Calculated properties

As measured, Sb2TeSe2 (R3m) has a volume of 28.79 Å³/atom (diffraction). optB86b-vdW gives Sb2TeSe2 (space group R3m, #160) a mean atomic volume of 28.7 Å^3/atom. r2SCAN gives MgIr2Al (space group Fm-3m, #225) a mean atomic volume of 13.9 Å^3/atom. r2SCAN+rVV10 predicts that SrTeI (space group P21/c, #14) has a mean atomic volume of 35.8 Å^3/atom. r2SCAN predicts that TaH (space group I-4m2, #119) has a mean atomic volume of 10.2 Å^3/atom.